- Gd2CuTiO6 (P21/m): r2SCAN+U E_form -3.1 eV atom⁻¹
- Lu2PSe (P63/mmc): r2SCAN+rVV10 E_form -1.9 eV atom⁻¹
- Ba5AgBi3 (P63/mcm): r2SCAN+rVV10 E_form -1.0 eV atom⁻¹
- Cs4Sn2Br3Cl9 (P4mm): r2SCAN meta-GGA E_form -1.7 eV atom⁻¹
- InSb2Se4I (C2/m): r2SCAN meta-GGA E_form -0.4 eV atom⁻¹
- NaAu3Hf2O6 (C2/m): r2SCAN meta-GGA E_form -2.1 eV atom⁻¹
- Ba2Pt2PbGe (P21): r2SCAN meta-GGA E_form -0.9 eV atom⁻¹
- AgScP2S6 (P-31c): r2SCAN+rVV10 E_form -0.8 eV atom⁻¹
- Bi3Ir8Sb5Se6S2 (R3): r2SCAN meta-GGA E_form -0.5 eV atom⁻¹
- Ti4GeN3 (P63/mmc): r2SCAN+rVV10 E_form -1.7 eV atom⁻¹
- Ca2LaTaO6 (P-1): r2SCAN meta-GGA E_form -3.4 eV atom⁻¹
- VF2 (Pnma): r2SCAN+U E_form -2.9 eV atom⁻¹
- CoNi3Be4 (Im-3m): r2SCAN meta-GGA E_form -0.4 eV atom⁻¹
- Ni4Be5Si2 (P-3m1): GGA-PBEsol E_form -0.4 eV atom⁻¹
- SnSbSe2F (C2/m): HSE06+D3 E_form -0.9 eV atom⁻¹
- rhombohedral NdOF: r2SCAN+rVV10 E_form -4.1 eV atom⁻¹ [measured: formation enthalpy = -1202 kJ/mol (powder, 298 K, oxide melt drop solution calorimetry)]